| Formula | Symmetry | Case | Method | Remark | Result | experiment |
|---|---|---|---|---|---|---|
| trigonal ordered In₀.₇₅Al₀.₂₅As | P3m1 | - | r²SCAN | - | computed widest gap near the Fermi level 0.548 eV; computed gap between filled and empty levels 0.548 eV | - |
| orthorhombic Ba₂SnPbRh₂Ge₄ | Amm2 | - | PET-OMat-S (machine-learned potential) | - | volume 24.1 Å³/atom | - |
| monoclinic La₂NiAu₂ | C2/m | (010) surface plane, 8.0 Å thick | vdW-DF3-opt2 | - | work function 3.57 eV | - |
| anatase titanium(IV) oxide | I4₁/amd | P incorporated on the Ti sublattice, on 1 of 10 sublattice sites | r2SCAN+rVV10 | doubtful | net spin moment of the cell 0.179 μB; largest spin moment on one atom 0.039 μB | - |
| orthorhombic triiron tetraoxide | Amm2 | Zr incorporated on the Fe sublattice (site 1 of 2), on 1 of 18 sublattice sites | HSEsol | - | net spin moment of the cell 4 μB; largest spin moment on one atom 4.070 μB | - |
| Zr5NO2 | C2/c | (100) surface, 10.1 Å film | GGA-PBEsol | - | work function 3.17 eV | - |
| chalcopyrite CuAlSe2 | I-42d | Ag substituting for Cu, 25% Ag | TPSS | - | computed widest gap near the Fermi level 1.139 eV; computed gap between filled and empty levels 1.139 eV | undoped CuAlSe2 (I-42d): band gap = 2.61 eV (diffuse reflectance) |
| RaCd2As2 | P-3m1 | - | HSE | - | computed smallest direct gap 0.692 eV | - |